Compound & Space group & Method & Remark & Calculated band gap [eV] & lab value \\
\hline
neodymium scandate & Pnma, no. 62 & HSE06+D3 & 4f levels left out & 6.2 & NdScO3 (Pnma): band gap = 5.52 eV (film, ellipsometry) \\
strontiofluorite (strontium fluoride) & - & SCAN & - & 7.5 & - \\